First-principles data

Formula, Symmetry, Case, Method, Result, lab value
BaZr4(AsO4)6, R-3, -, r2SCAN, mean Bader basin volume (Ba) 26.7 Å³; mean Bader basin volume (Zr) 10.1 Å³; mean Bader basin volume (As) 7.7 Å³; mean Bader basin volume (O) 17.4 Å³, -
Y2IrSe, R-3m, -, r2SCAN, states at the Fermi level 0.58 per eV per atom, -
Ag4Zn5Ga2, P2/m, -, r2SCAN, volume 15.8 Å³/atom, -
TiCu2Ga3, Cmmm, -, r2SCAN, nearest neighbours (Cu–Cu) 2.52 Å; nearest neighbours (Cu–Ga) 2.60 Å; nearest neighbours (Ti–Ga) 2.68 Å, -
(NH4)2S5, P21/c, -, r2SCAN+rVV10, volume 12.8 Å³/atom, volume = 13.35 Å³/atom (diffraction)
CaCuAg, P-6m2, -, r2SCAN, colour CIELAB (L*) 86; colour CIELAB (a*) -5; colour CIELAB (b*) 11; colour CIELAB (C*) 12, -
Sc3NiRu2In3, P-62m, -, r2SCAN, "electrons per atom (filled shells, In 5s) 1.2; band centre from the Fermi level (filled shells, In 5s) -5.98 eV; electrons per atom (filled shells, In 5p) 2.3; band centre from the Fermi level (filled shells, In 5p) -2.84 eV", -
Ba2MgAg6Zn, C2/m, -, r2SCAN, mean Bader basin volume (Ba) 30.6 Å³; mean Bader basin volume (Mg) 9.2 Å³; mean Bader basin volume (Ag) 28.5 Å³; mean Bader basin volume (Zn) 19.5 Å³, -
La2AgAu3Sn4, P-4m2, Sn-119 Moessbauer spectrometry, r2SCAN, mean isomer shift against CaSnO3 or SnO2 1.90 mm/s, -
ordered Ta0.5Nb0.5Al3, P4/mmm, -, r2SCAN, nearest neighbours (Al–Al) 2.71 Å; nearest neighbours (Nb–Al) 2.71 Å; nearest neighbours (Ta–Al) 2.71 Å, -
Na2AuO2, I4/mmm, -, r2SCAN, formation energy -1.06 eV/atom, -
Sr5Sn2As6, Pbam, -, r2SCAN+rVV10, "electrons per atom (filled shells, Sn 5s) 1.3; band centre from the valence band top (filled shells, Sn 5s) -8.11 eV; electrons per atom (filled shells, Sn 5p) 2.4; electrons per atom (filled shells, As 4s) 1.7; band centre from the valence band top (filled shells, As 4s) -10.09 eV; electrons per atom (filled shells, As 4p) 4.4", -
Sm5Tb3N8, R-3m, -, r2SCAN, distance to the next valence band 0.00 eV, -
Co2Zr3B2N3, I4/mmm, -, r2SCAN, "electrons per atom (filled shells, N 2p) 4.1; band centre from the Fermi level (filled shells, N 2p) -5.37 eV", -
LiBa4CuO4(CO3)2, I-42m, -, r2SCAN, "electrons per atom (filled shells, Ba 5p) 5.9; band centre from the valence band top (filled shells, Ba 5p) -11.03 eV; electrons per atom (filled shells, Cu 3d) 9.0; band centre from the valence band top (filled shells, Cu 3d) -3.07 eV; electrons per atom (filled shells, C 2p) 1.4; band centre from the valence band top (filled shells, C 2p) -6.71 eV", -
TiAuIn, P63/mmc, -, r2SCAN, permittivity at 633 nm (ε1) 4.3; permittivity at 633 nm (ε2) 15, -